Computed values

digallium pentatelluride [I4/m], In_Ga, 1 of 8 replaced / LDA (remark: doubtful: it includes the strain energy of another functional's geometry) / substitution energy E_sub: 0.11 eV
hcp Ba [P63/mmc], (0001) surface, 7.1 Å film / r²SCAN+D3(BJ) / average DOS within approximately ±0.2 eV of the Fermi level: 2.065 states/eV per atom
Fe14GaGe [Cmmm], neutral V_Fe (site 2 of 6), supercell size: 32 atoms / r²SCAN+rVV10 / average DOS within approximately ±0.4 eV of the Fermi level: 0.597 states/eV per atom / spin polarisation in the vicinity of the Fermi level: -41.67 % / cell spin magnetic moment: 70.86 μ_B / maximum local spin moment: 2.952 μ_B
fluorite calcium difluoride, (311) surface, film thickness 4.9 Å / HSE06 / calculated lowest direct band-gap energy E_dir: 6.975 eV [experimental value: bulk CaF2 (Fm-3m): smallest direct gap = 12.1 eV (far-UV reflectance)]
S3SeSnTi, nanosheet / HSE06 / a: 3.581 Å / unit-cell parameter b: 12.48 Å / vertical height h between the lowest and highest atoms: 3.109 Å
Ca2Cu2Y [P4/mbm], Co_Cu, 1 of 12 replaced / vdW-DF-C09 (remark: doubtful: it includes the strain energy of another functional's geometry) / substitution energy E_sub: 0.56 eV
GeO6PbTe [P312], (11-20) surface, film thickness 10.2 Å / HSE06 / conduction band minimum below the vacuum level: 4.00 eV
YSc2Al3N6 [P-3m1], C substituting for N (next to 6 Al), 1 in 24 / LDA / calculated electronic gap between occupied and empty levels: 0.000 eV